{"formula": "CaRuN", "sg": "P42/mmc", "xc": "PET-OMAD-S (machine-learned potential)", "formation energy [eV per atom]": -0.5}
{"formula": "IrGaGe", "sg": "F-43m", "xc": "DFT (PBEsol)", "density of states within about 0.2 eV of the Fermi level [states/eV per atom]": 0.564, "mean Fermi velocity [10⁵ m/s]": 6.842, "shear modulus (Hill average) [GPa]": 18.87, "Young's modulus (Hill average) [GPa]": 54.32, "elastic constant C11 [GPa]": 170.1, "elastic constant C12 [GPa]": 138.5}
{"formula": "Mg3Pt2ZnGa3", "sg": "P-62m", "xc": "HSEsol", "calculated band gap [eV]": 0.0}
{"formula": "lithium metaniobate", "sg": "P-1", "xc": "PBE0-1/3", "calculated band gap [eV]": 6.7, "expt.": "LiNbO3 (R3c): optical gap 3.81 eV (optical absorption)"}